## PtZn2Cu4 in I4/mmm
MACE-MPA-0 (machine-learned potential) results
remark: without LO-TO splitting
highest zone-center phonon frequency: 250 cm⁻¹

## MgCd7SSe7 in No. 156
DFT-HSE06 results
remark: without LO-TO splitting
highest zone-center phonon frequency: 304 cm⁻¹

## Pb3Hg2Se5 in No. 160
PET-OMAD-S (machine-learned potential) results
remark: without LO-TO splitting
highest zone-center phonon frequency: 176 cm⁻¹

## TiRu2IrAl2 in Cmmm
optPBE-vdW results
remark: without LO-TO splitting
highest zone-center phonon frequency: 346 cm⁻¹

## AlBNSb in No. 25
DFT-PBEsol results
remark: without LO-TO splitting
highest zone-center phonon frequency: 879 cm⁻¹

## Ta3NbCo4Ge4 in No. 215
MACE-MPA-0+D3(BJ) (machine-learned potential) results
remark: without LO-TO splitting
highest zone-center phonon frequency: 258 cm⁻¹

## In2GaF5 in No. 107, uniaxially strained by +1% along [110]
rVV10 results
remark: without LO-TO splitting
highest zone-center phonon frequency: 556 cm⁻¹

## calcium fluorotitanate in No. 225
DFT-PBEsol results
remark: without LO-TO splitting
highest zone-center phonon frequency: 642 cm⁻¹

## HgCdSe2 in Cm, at 4 GPa
PET-OMat-S+D3(BJ) (machine-learned potential) results
remark: without LO-TO splitting
highest zone-center phonon frequency: 211 cm⁻¹

## ZrNb3C3 in No. 160, 1.5 GPa
DFT-r2SCAN results
remark: without LO-TO splitting
highest zone-center phonon frequency: 656 cm⁻¹

## BaCd2O3 in P-3m1
PET-OMAD-S (machine-learned potential) results
remark: without LO-TO splitting
highest zone-center phonon frequency: 483 cm⁻¹

## SrNb2Ir2 in No. 139
DFT-HSE06 results
remark: without LO-TO splitting
highest zone-center phonon frequency: 249 cm⁻¹

## BiAsTe in No. 12, 1 GPa
r2SCAN+D3(BJ) results
remark: without LO-TO splitting
highest zone-center phonon frequency: 228 cm⁻¹

## NaAuS2 in C2/m
PET-OMAD-S (machine-learned potential) results
remark: without LO-TO splitting
highest zone-center phonon frequency: 326 cm⁻¹

## BaPt2Zn2 in I4/mmm, at 1 GPa
DFT-PBEsol results
remark: without LO-TO splitting
highest zone-center phonon frequency: 177 cm⁻¹

## AgCdIrH6 in F-43m
BLYP+D3(BJ)+SOC results
remark: without LO-TO splitting
highest zone-center phonon frequency: 2070 cm⁻¹

## TaZnAl2 in No. 139
DFT-PBEsol results
remark: without LO-TO splitting
highest zone-center phonon frequency: 352 cm⁻¹

## CaYAu2Ga4 in Amm2
DFT-PBEsol results
remark: without LO-TO splitting
highest zone-center phonon frequency: 220 cm⁻¹

## Zn2PbO4 in No. 227
DFT-r2SCAN results
remark: without LO-TO splitting
highest zone-center phonon frequency: 620 cm⁻¹

## KAgC2 in P4/mmm
DFT-PBEsol results
remark: without LO-TO splitting
highest zone-center phonon frequency: 1995 cm⁻¹
measured: highest zone-centre phonon 1963 cm⁻¹ (Raman)

## gallium orthovanadate in No. 82, 6 GPa
DFT-r2SCAN results
remark: without LO-TO splitting
highest zone-center phonon frequency: 901 cm⁻¹

## scheelite-type lutetium vanadate, under +4.5% shear between [100] and [001]
DFT-r2SCAN results
remark: without LO-TO splitting
highest zone-center phonon frequency: 844 cm⁻¹
measured: unstrained LuVO4 (I41/a): highest zone-centre phonon 830 cm⁻¹ (Raman)

## RbNiSbF6 in No. 143
CHGNet 0.3.0 (machine-learned potential) results
remark: without LO-TO splitting
highest zone-center phonon frequency: 442 cm⁻¹

## Ga4AlP4As in No. 119
DFT (LDA) results
remark: without LO-TO splitting
highest zone-center phonon frequency: 456 cm⁻¹

## Ag2CdSiSe4 in No. 121
DFT (LDA) results
remark: without LO-TO splitting
highest zone-center phonon frequency: 412 cm⁻¹

## tin monocarbide in No. 44
DFT-r2SCAN results
remark: without LO-TO splitting
highest zone-center phonon frequency: 977 cm⁻¹

## Ca2Zn2SiAs in No. 187
DFT-r2SCAN results
remark: without LO-TO splitting
highest zone-center phonon frequency: 338 cm⁻¹

## ZrTa2Pd3Zn6 in No. 44
DFT-PBEsol results
remark: without LO-TO splitting
highest zone-center phonon frequency: 227 cm⁻¹

## 1T-platinum(IV) selenide, same cell size and shape as CrSe2
rVV10 results
remark: without LO-TO splitting
highest zone-center phonon frequency: 220 cm⁻¹

## ZrSiCSn in No. 156
DFT-r2SCAN results
remark: without LO-TO splitting
highest zone-center phonon frequency: 864 cm⁻¹

## TiMnCoGe in No. 216
GAM results
remark: without LO-TO splitting
highest zone-center phonon frequency: 311 cm⁻¹

## InTiZnGa in No. 47
DFT-HSE06 results
remark: without LO-TO splitting
highest zone-center phonon frequency: 252 cm⁻¹